Calculated properties

According to r²SCAN, from the Fermi surface, Ba<sub>3</sub>Pd<sub>2</sub>Bi<sub>2</sub>S (space group R-3m, rhombohedral) has a mean plasma frequency of 3.39 eV.

According to a learned potential, on a structure that the potential relaxed and DFT didn't, Nb6RhIn (space group Pm-3) has a volume by a learned potential, on a structure that it relaxed and DFT didn't of 17.55 Å³ per atom, a formation energy by a learned potential, on a structure that it relaxed and DFT didn't of -0.166 eV per atom and an energy above rivals by a learned potential, on a structure that it relaxed and DFT didn't of 25 meV per atom.

According to r²SCAN+rVV10, CuCd2I5 (space group P21/m) has an electron effective mass of 0.92 m_e.

According to r2SCAN, Hg<sub>4</sub>SiO<sub>4</sub> (space group I4<sub>1</sub>/a, tetragonal) has a magnetic moment of 0.00 μB/atom.

According to r²SCAN+rVV10, from the optical spectrum, KCu<sub>2</sub>S<sub>2</sub> (space group P4<sub>2</sub>/m, tetragonal) has a plasma energy of the free electrons of 2.01 eV.

At the r2SCAN level, CaSi<sub>2</sub>B<sub>2</sub>O<sub>8</sub> (space group Pnma, orthorhombic) shows a volume of 10.5 Å³/atom. When it is measured, the volume is 10.46 Å³/atom (diffraction).

According to HSE06, OsLa2I2 (space group R-3m) has a calculated least direct gap of 0.67 eV.

According to HSE06+TS (on r²SCAN+D4's structures), Nb<sub>2</sub>O<sub>4</sub>(TeO<sub>3</sub>) (space group C2, monoclinic) (scheme: MBD-FI, parts: layers) has an exfoliation energy in HSE06+TS of 56.8 meV/Å².

According to r2SCAN, Pb4MgIn2O8 (space group P-1) has a density of 8.09 g/cm³, an energy above competing phases of 141 meV/atom and a cohesive energy of 4.24 eV/atom.

At the a learned potential, harmonic, on a structure that the potential relaxed and DFT didn't level, CaMg<sub>4</sub>Pb<sub>2</sub>Ge (space group P4/mmm, tetragonal) (element: Ca) shows a lowest optical phonon at Γ (negative if imaginary) by a learned potential of 19 cm⁻¹, a highest phonon at Γ without the LO shift by a learned potential of 261 cm⁻¹, a lowest phonon among the waves that double the cell (negative if imaginary) by a learned potential of -10 cm⁻¹, a most imaginary phonon (negative, or 0 if there is none) by a learned potential of -10 cm⁻¹ and a top of the phonon spectrum by a learned potential of 274 cm⁻¹.

According to r2SCAN, YCo<sub>3</sub>B<sub>2</sub> (space group P6/mmm, hexagonal) has a share of sunlight that a flat surface absorbs of 44 %, a plasmonic quality −ε1/ε2 at 633 nm of 0.05, a reflectance at 633 nm of 55 %, a contrast of the reflectance between polarisations at 633 nm of 3 points and a ratio of the second-greatest to the greatest of the three principal plasma energies of 0.48.

According to r2SCAN, LaGaSi (space group P-6m2, hexagonal) has a volume of 22.5 Å³/atom.

At the r2SCAN level, Li<sub>4</sub>NpO<sub>5</sub> (space group I4/m, tetragonal) shows a density of 5.86 g/cm³, an energy above competing phases of -32 meV/atom and a cohesive energy of 5.11 eV/atom.

At the r2SCAN level, CaMgAsH (space group P3m1, trigonal) shows a hydrostatic piezoelectric coefficient of 144.2 pC/N, a least principal strain coefficient in a field along the polar axis of -36.2 pC/N, a largest piezoelectric shear coefficient of any cut of 195.2 pC/N and a largest coupling of a shear thickness vibration of 57.6 %.

According to HSE06, Ga<sub>2</sub>Se<sub>5</sub> (space group P2<sub>1</sub>, monoclinic) has a calculated band gap of 2.10 eV.

According to r2SCAN, Cs<sub>2</sub>Tl<sub>2</sub>V<sub>2</sub>O<sub>7</sub> (space group R-3m, rhombohedral) has an electron effective mass of 1.75 m_e.